{"compound": "rock-salt PbTe", "space_group": "Fm-3m", "system": "at 2 GPa", "expt.": "PbTe (Fm-3m) at ambient pressure: volume 33.60 Å³/atom (diffraction)", "method": "r2SCAN meta-GGA", "atomic volume [A^3/atom]": 33.3}
{"compound": "T2-Mo₅B₂Si", "method": "DFT-LDA", "DOS within ~0.4 eV of E_F [states/eV per atom]": 0.625}
{"compound": "YSc2InN4", "space_group": "I-4m2", "method": "r2SCAN meta-GGA", "conduction-band effective mass [m_0]": 0.33}
{"compound": "CdFeC₂O₆", "space_group": "#148", "method": "PBEsol+U", "largest atomic spin magnetic moment [μB]": 3.779}
{"compound": "Ag₆GaSb", "space_group": "#25", "system": "-1.5% uniaxial strain along [100]", "method": "PBE+D4", "computed band gap E_g [eV]": 0.00}
{"compound": "ordered Si₀.₁Ge₀.₉", "space_group": "#160", "method": "WC", "enthalpy of formation [eV per atom]": 0.01}
{"compound": "wurtzite Si₀.₅Ge₀.₅", "system": "+1% biaxial strain in the (0001) plane", "method": "PET-OMat-S (machine-learned potential)", "atomic volume [A^3/atom]": 22.3}
{"compound": "ordered Sn₀.₂₅Si₀.₇₅", "space_group": "#42", "system": "+1.5% biaxial strain in the (010) plane, other dimensions held", "method": "GFN1-xTB (tight binding)", "lowest zone-center optical phonon frequency (negative if imaginary) [cm⁻¹]": 82.92}
{"compound": "ordered W₀.₅Mo₀.₅Si₂", "space_group": "#3", "system": "+0.8% biaxial strain in the (010) plane", "method": "MS2", "remark": "doubtful: so small a gap may close between the k-points", "computed band gap E_g [eV]": 0.08}
{"compound": "GaAl₃B₂N₆", "space_group": "#156", "method": "PET-MAD-S 1.6 (machine-learned potential)", "polycrystalline shear modulus in the Voigt-Reuss-Hill approximation [GPa]": 106.9, "E_Hill [GPa]": 278.3, "elastic stiffness coefficient c11 [GPa]": 352.3, "elastic stiffness coefficient c12 [GPa]": 190.4, "elastic stiffness coefficient c13 [GPa]": 115.1, "elastic stiffness coefficient c33 [GPa]": 579.8}
{"compound": "Fe₂Co₃Pt", "space_group": "#65", "system": "-3% biaxial strain in the (001) plane, other dimensions held", "method": "DFT (PBE)", "magnetic moment [μB/atom]": 1.80}
{"compound": "Mn₃FeSi₄", "space_group": "#146", "method": "DFT-LDA", "atomic volume [A^3/atom]": 10.8}
{"compound": "Ni (nickel)", "expt.": "bulk modulus 187.6 GPa (0 K)", "method": "DFT (PBEsol)", "bulk modulus B [GPa]": 227}
{"compound": "Cd₂Hg₂SeTe₃", "space_group": "#8", "method": "DFT (PBE)", "lowest zone-center optical phonon frequency (negative if imaginary) [cm⁻¹]": 19.75}
{"compound": "Ba₃ZrHf₂O₉", "space_group": "#123", "method": "vdW-DF2", "conduction-band effective mass [m_0]": 0.54}
{"compound": "AlVO₄ (aluminum vanadate)", "space_group": "#88", "method": "DFT (PBE)", "computed band gap E_g [eV]": 1.87}